Computed values

zinc-blende AlAs (F-43m), -3% biaxial strain in the (001) plane, other dimensions held by GFN1-xTB (tight binding) (remark: without LO-TO splitting) -> highest zone-center phonon 384 cm-1 [measured: unstrained AlAs (zinc blende, F-43m): highest zone-centre phonon = 363 cm⁻¹ (Raman)]
ordered Ta0.5Nb0.5C (P-6m2, #187) by r²SCAN (remark: without LO-TO splitting) -> highest zone-center phonon 681 cm-1
BaCaNb2O6 (P4/mmm) by GGA-PBEsol (remark: without LO-TO splitting) -> highest zone-center phonon 689 cm-1
AgNa2I3 (P-3m1, #164) by DFT-LDA (remark: without LO-TO splitting) -> highest zone-center phonon 186 cm-1
CdCaCl4, two-dimensional crystal by MACE-MPA-0 (machine-learned potential) (remark: without LO-TO splitting) -> highest zone-center phonon 255 cm-1
Nb2S5 (I4/mmm, #139) by PET-OMAD-S (machine-learned potential) (remark: without LO-TO splitting) -> highest zone-center phonon 499 cm-1
yttrium antimonide (Fm-3m, #225), using the YAs cell parameters by PET-OMat-S (machine-learned potential) (remark: without LO-TO splitting) -> highest zone-center phonon 221 cm-1
ordered HgSe0.5Te0.5 (P3m1, #156), +3% axial strain in the [11-20] direction by SevenNet-0 (machine-learned potential) (remark: without LO-TO splitting) -> highest zone-center phonon 143 cm-1
half-Heusler NiHfSi, pressurized to 8 GPa by PET-OMat-S+D3(BJ) (machine-learned potential) (remark: without LO-TO splitting) -> highest zone-center phonon 345 cm-1
alpha-alane (aluminium hydride) by r²SCAN (remark: without LO-TO splitting) -> highest zone-center phonon 2072 cm-1
Ga4TeSeS2 (P3m1), -2% biaxial strain in the (0001) plane by PET-MAD-S 1.6+D3(BJ) (machine-learned potential) (remark: without LO-TO splitting) -> highest zone-center phonon 349 cm-1
LiNbO3-type lithium tantalate, biaxially strained by +2.25% in the (0001) plane by PET-MAD-S 1.6+D3(BJ) (machine-learned potential) (remark: without LO-TO splitting) -> highest zone-center phonon 906 cm-1